Computed values

Within PBE+D3(BJ), 1T-platinum diselenide (at 1 GPa) (remark: without LO-TO splitting) is found to have a highest zone-center phonon of 218 cm⁻¹.
MgZnO2 (R3m) (+0.8% biaxial strain in the (0001) plane) was studied in HSE06@PBE, where its theoretical smallest direct gap equals 3.437 eV. Experimentally, MgZnO2 (alloy, P63mc) has a band gap of 4.5 eV (film).
Within PBEsol+D3(BJ), silver aluminum oxide (P6_3/mmc) is found to have a theoretical band gap of 1.59 eV. Experiment gives AgAlO2 (β, cristobalite type) a band gap of 2.95 eV.
Within PBE+D2, CdCl2 (P-4m2) is found to have a theoretical smallest direct gap of 2.939 eV. In experiments on CdCl2 (R-3m), the band gap is 6.4 eV (single crystal, near-normal-incidence reflectance).
Within PBE, LaVGe3 (P6_3/mmc) is found to have a volume of 19.5 Å³ per atom.
SiGe (Pmma) (+2.4% biaxial strain in the (100) plane, other dimensions held) was studied in WC (remark: without LO-TO splitting), where its highest zone-center phonon equals 462 cm⁻¹. Experimentally, Si0.5Ge0.5 (diamond-type random alloy, Fd-3m) has a highest zone-centre phonon of 490 cm⁻¹ (film, 300 K, Raman scattering).
RuCoPtNi (Pmmm) (on the lattice of FeCoPtNi) was studied in PBEsol, where its mean distance to the nearest neighbour equals 2.544 Å and its mean distance from the Ru site to its 12 nearest neighbours equals 2.564 Å.
Within PBE+D3(BJ), 1T-TiSe2 (P-3m1) is found to have a density of states within about 0.2 eV of the Fermi level of 0.316 states/eV per atom and a mean Fermi velocity of 4.181 10⁵ m/s.
Na2SrV4O12 (P4/nbm) (+3% uniaxial strain along [110], other dimensions held) was studied in MACE-MPA-0 (machine-learned potential), where its energy relative to the unstrained cell equals 2.902 meV/atom and its uniaxial stress, positive in tension equals 1.968 GPa.
Within PBE, a two-dimensional crystal of gallium(III) arsenide is found to have a mean distance to the nearest neighbour of 2.369 Å, a height between the outermost atoms of 0.000 Å, a lattice constant a of 4.103 Å and a mean distance from the As site to its 3 nearest neighbours of 2.369 Å.
Within LDA, cubic sodium tantalum oxide (Pm-3m) is found to have a formation energy of -2.92 eV per atom. Experimentally, NaTaO3 (orthorhombic perovskite, Pnma) has a formation enthalpy of -1378 kJ/mol (powder, 298 K, oxide melt solution calorimetry with thermochemical cycle).
Within PBE+D3(BJ)-ATM, NbAs (I41md) is found to have a bulk modulus of 175 GPa. When it is measured, the bulk modulus is 179.6 GPa (tetragonal, powder, 300 K, high-pressure XRD).
PbRu2ZrO6 (P4/mmm) was studied in BLYP (remark: doubtful: it includes the strain energy of another functional's geometry), where its formation energy equals -1.26 eV per atom.
Within MACE-MPA-0 (machine-learned potential), TaNi3GeSi3 (Pm) (remark: doubtful: it relaxed to a cell whose proportions differ from the given one's by over 8%) is found to have a formation energy of -0.30 eV per atom.
Within MACE-MPA-0 (machine-learned potential), In10GaSn (C2) is found to have a shear modulus (Hill average) of 2.29 GPa, a Young's modulus (Hill average) of 6.73 GPa, a Poisson's ratio (Hill average) of 0.467, a longitudinal speed of sound in a polycrystal of 2.306 km/s, a transverse speed of sound in a polycrystal of 0.576 km/s and an elastic Debye temperature of 65.46 K.
Within SevenNet-0+D3(BJ) (machine-learned potential), CdI2-type magnesium iodide is found to have a volume of 33.6 Å³ per atom. Experiment gives MgI2 (P-3m1) a volume of 34.18 Å³/atom (150 K, diffraction).